Measurements on CrLaO3 (Pnma) find a formation enthalpy of -1536 kJ/mol (298.15 K, from solid-state cell emf measured at 875-1175 K). We ran r2SCAN+U on rhombohedral perovskite CrLaO3 and found that its E_f is -3.20 eV per atom. When the (201) surface of LaY3As4 (space group Cmmm) (ending in LaY3As4 over LaY3As4) is calculated with r2SCAN+rVV10, the As surface-atom displacement along the outward normal, referenced to the slab center is 0.03 Å, the La surface-atom displacement along the outward normal, referenced to the slab center is 0.06 Å and the Y surface-atom displacement along the outward normal, referenced to the slab center is -0.15 Å.